First-principles data

[r2SCAN+D4] pyrite-type manganese diselenide: formation energy from the elements = -0.66 eV per atom [lab value: formation enthalpy = -180.5 kJ/mol (single crystal, 298.15 K, recalculated from 630-760 K with estimated heat capacity, emf)]
[AM05] L21 InNi₂Ti: formation energy from the elements = -0.38 eV per atom [lab value: formation enthalpy = -114 kJ/mol (by high-temperature direct reaction calorimetry)]